Task: estimate the PBEsol result for OsSb2 [Pnnm].
Answer: lattice constant a 5.954 Å, lattice constant b 6.688 Å and lattice constant c 3.205 Å
Measurements on it find a = 5.938, b = 6.696, c = 3.204 Å (298 K, diffraction, on the paper's own axes).

Q: What does rev-vdW-DF2 give for WAl4 [Cm]?
A: The lattice constant a is 5.267 Å, the lattice constant b is 17.780 Å, the lattice constant c is 5.230 Å and the cell angle β is 100.04 degrees.